Calculated properties

formula  symmetry  functional  result  measured
orthorhombic InKSe  Cmcm, no. 63  HSE06  E_f -0.9 eV per atom  -
trigonal In2B4As3N3  P3m1, no. 156  PBEsol  E_f -0.1 eV per atom  -
rhombohedral SnCoF6  R-3, no. 148  r2SCAN  E_f -2.6 eV per atom  -
rhombohedral CaPdF6  R-3, no. 148  LDA  V/N 13 Å³ per atom  volume 14.18 Å³/atom (diffraction)